Crystal; Space group; Case; measured; Theory; Remark; Result
Cs2PdO2 (cesium palladium oxide); Immm; -; -; LMBJ; -; calculated direct gap Eg,dir 1.778 eV
MgCd2Zn3Te6 (magnesium cadmium zinc telluride); Cm; (010) biaxial strain, ε = -2.25%; -; HSE; -; calculated direct gap Eg,dir 1.847 eV
zirconium molybdate (ZrMo2O8); P-3m1; -; -; TM; -; calculated direct gap Eg,dir 3.298 eV
In2Ga3Al3As8; P3m1; P3m1 order with 40% unlike pairs; -; HSE12s; -; calculated direct gap Eg,dir 1.062 eV
Bi2 Ge1 O5; Cmc21; uniaxial ε_[010] = -3.6%, ε⊥ = 0; Bi2 Ge1 O5 (orthorhombic, Cmc21): optical gap = 3.35 eV (powder, nanostructure, from absorption edge near 370 nm, nanosheet microflowers, UV-vis diffuse reflectance); LDA; -; calculated direct gap Eg,dir 2.642 eV
Ge1 Si1 Sn2; I-42d; -; -; r²SCAN; -; calculated direct gap Eg,dir 0.308 eV
magnesium sesquicarbide (Mg2C3); Pnnm; (001)-plane biaxial strain: +2%, cell clamped out of plane; -; r2SCANh; -; calculated direct gap Eg,dir 3.378 eV
CaPbTe2 (calcium lead telluride); P4/mmm; -; -; r²SCAN; -; calculated direct gap Eg,dir 1.334 eV
geikielite (MgTiO3); R-3; -4.5% uniaxial strain along [0001], other dimensions held; unstrained MgTiO3 (R-3): band gap = 3.7 eV (298 K); B3PW91; -; calculated direct gap Eg,dir 5.687 eV
Br6 Pb1 Sb1 Tl1; P312; -; -; LDA; -; calculated direct gap Eg,dir 2.085 eV
Ag2 Ba1 Bi1 Sb1 Sr1; Imm2; -; -; r²SCAN; doubtful: the gap is so narrow that the bands may be crossed or inverted; calculated direct gap Eg,dir 0.018 eV
CdMg5SSe5; P3m1; -; -; HSE; -; "calculated direct gap Eg,dir 3.208 eV; reciprocal of the direction-averaged inverse hole effective mass 0.592 m0"
LuAgSe2 (lutetium silver selenide); P-421m; -; -; GGA-PBEsol; -; calculated direct gap Eg,dir 0.967 eV
chlorine pentafluoride (ClF5); Cmc21; -; -; HSE06+D3; -; calculated direct gap Eg,dir 5.825 eV
Pb2SnCdTe4 (lead tin cadmium telluride); R-3m; -; -; SCAN; -; calculated direct gap Eg,dir 0.677 eV
Mg2AsP7; P1; -; -; B3LYP; -; calculated direct gap Eg,dir 1.813 eV
La1 N2 O1 Ta1; Fmmm; uniaxial [100] strain of +1.5%; unstrained La1 N2 O1 Ta1 (alloy, Imma): band gap = 2.0 eV (optical measurement); HSE03; -; calculated direct gap Eg,dir 1.426 eV
CsKCa2P2 (cesium potassium calcium phosphide); P4mm; -; -; LDA+SOC; -; calculated direct gap Eg,dir 1.494 eV
B2 O6 Pb1 Zr1; R-3; at 8 GPa; -; GGA-PBEsol; -; calculated direct gap Eg,dir 3.792 eV
ScGa2YN4; Pmm2; -; -; MS2; -; calculated direct gap Eg,dir 2.104 eV
Ag3GeF7; R3m; +1.5% uniaxial strain along [11-20]; -; evGW@r2SCAN; -; calculated direct gap Eg,dir 4.345 eV
delafossite silver aluminate; R-3m; uniaxial ε_[11-20] = +1.5%, ε⊥ = 0; -; HLE16; -; calculated direct gap Eg,dir 3.204 eV
Br3 I3 K2 S1; Fmm2; (001)-plane biaxial strain: +2.4%, cell clamped out of plane; -; M06-2X; -; calculated direct gap Eg,dir 3.978 eV
Al3 As3 Ga3 P1 Sb2; Cm; -; -; HSE; -; "calculated direct gap Eg,dir 1.795 eV; reciprocal of the direction-averaged inverse hole effective mass 0.193 m0"
Ba3MoO6; C2/m; -; -; r2SCAN+rVV10; -; calculated direct gap Eg,dir 2.806 eV
Cs2PdMgBr6; I4/mmm; -; -; DD-r2SCANH; -; "calculated direct gap Eg,dir 2.649 eV; median optical transition energy E_med 9.542 eV"
Ge11 Si2 Sn1; R3m; at 2 GPa; -; HSE; -; calculated direct gap Eg,dir 0.497 eV
tetragonal scheelite bismuth vanadate; -; -; -; HSE; -; "calculated direct gap Eg,dir 3.489 eV; reciprocal of the direction-averaged inverse hole effective mass 1.102 m0"
RbK2Cu3P2 (rubidium potassium copper phosphide); R-3m; uniaxial [11-20] strain of +2.25%; -; HSE; -; "calculated direct gap Eg,dir 2.045 eV; energy difference ΔE with respect to the unstrained lattice 0.963 meV/atom; σ (uniaxial, tension positive) 0.551 GPa"
C3H12AlN; R3m; at 3 GPa; -; HISS; -; calculated direct gap Eg,dir 7.428 eV
Cd2 In1 O6 Sb1; R3; -; -; TASK; -; calculated direct gap Eg,dir 2.240 eV
cubic titanium dioxide; Fm-3m; -; TiO2 (anatase, I41/amd): smallest direct gap = 3.5 eV; vdW-DF2; -; calculated direct gap Eg,dir 1.660 eV